DFT results

When Ruddlesden-Popper Sr3Mo2O7 (space group I4/mmm) (-1% biaxial strain in the (001) plane) is calculated with DFT (PBE), the lattice constant a is 3.956 Å, the lattice constant c is 20.79 Å, the density is 5.783 g/cm³, the mean distance to the nearest neighbour is 2.143 Å, the shortest distance from Sr to its first shell of neighbours is 2.453 Å and the longest distance from Sr to its first shell of neighbours is 2.814 Å. Experimentally, unstrained Sr3Mo2O7 (I4/mmm) has a = 3.967, c = 20.588 Å (powder, X-ray diffraction).
We ran DFT (PBE) on tetragonal Pb₂TiSnO₆ (space group P4/mmm) and found that its lattice constant a is 5.709 Å, its lattice constant c is 4.064 Å, its density is 8.486 g/cm³ and its mean distance to the nearest neighbour is 2.164 Å.
When Fe2Pd (space group P-6m2) is calculated with DFT (PBEsol), the lattice constant a is 2.632 Å.
When Fe4AsPCl2 (space group P4mm) is calculated with PBE+D3(BJ), the lattice constant a is 3.438 Å, the lattice constant c is 23.04 Å, the density is 4.882 g/cm³, the mean distance to the nearest neighbour is 2.361 Å, the shortest distance from Cl to its first shell of neighbours is 2.398 Å and the longest distance from Cl to its first shell of neighbours is 2.418 Å.
When rhombohedral Hg₃Co₃B₄O₁₂ (space group R3) is calculated with PBE+U, the lattice constant a is 8.588 Å and the lattice constant c is 13.20 Å.
We ran DFT (PBEsol) on Cs3Cl2Br (space group Immm) and found that its lattice constant a is 4.942 Å, its lattice constant b is 7.015 Å, its lattice constant c is 14.86 Å, its density is 3.543 g/cm³, its mean distance to the nearest neighbour is 3.456 Å and its shortest distance from Br to its first shell of neighbours is 3.508 Å.
We ran DFT (PBEsol) on rhombohedral Mo₆PbS₈ (space group R3̄) (+2.4% biaxial strain in the (0001) plane) and found that its lattice constant a is 9.299 Å, its lattice constant c is 11.32 Å, its density is 6.109 g/cm³, its mean distance to the nearest neighbour is 2.424 Å, its shortest distance from Mo to its first shell of neighbours is 2.374 Å and its longest distance from Mo to its first shell of neighbours is 2.726 Å. In the lab, unstrained Mo6PbS8 (Chevrel, R-3) shows a density of 6.18 g/cm³. In the lab, unstrained Mo6PbS8 (rhombohedral, R-3) shows a = 9.2, c = 11.43 Å (hexagonal axes).
We ran DFT (PBEsol) on Sn3SSe2 (space group P-3m1) (at 3 GPa) and found that its lattice constant a is 4.091 Å, its lattice constant c is 9.995 Å, its density is 6.261 g/cm³ and its mean distance to the nearest neighbour is 2.876 Å.
When FeCoGeO4 (space group Pnma) is calculated with PBE+U, the lattice constant a is 10.66 Å, the lattice constant b is 6.178 Å and the lattice constant c is 4.990 Å.
We ran DFT (r2SCAN) on monoclinic Zr₂Ti₂NbN₅ (space group C2/m) (-2% biaxial strain in the (001) plane) and found that its lattice constant a is 10.16 Å, its lattice constant b is 3.066 Å, its lattice constant c is 7.785 Å, its density is 6.945 g/cm³, its mean distance to the nearest neighbour is 2.145 Å and its shortest distance from Ti to its first shell of neighbours is 2.089 Å.
When a 2D form of SnGeS₂TeSe (+3% uniaxial strain in its plane, at right angles to a shortest lattice vector) is calculated with DFT (PBE), the lattice constant a is 3.624 Å, the lattice constant b is 13.37 Å, the mean distance to the nearest neighbour is 2.585 Å, the height between the outermost atoms is 3.914 Å, the shortest distance from Te to its first shell of neighbours is 2.849 Å and the longest distance from Te to its first shell of neighbours is 2.967 Å.
We ran rev-vdW-DF2 on trigonal InGaSbCl (space group P3m1) and found that its lattice constant a is 3.710 Å, its lattice constant c is 20.10 Å, its density is 4.737 g/cm³ and its mean distance to the nearest neighbour is 2.736 Å.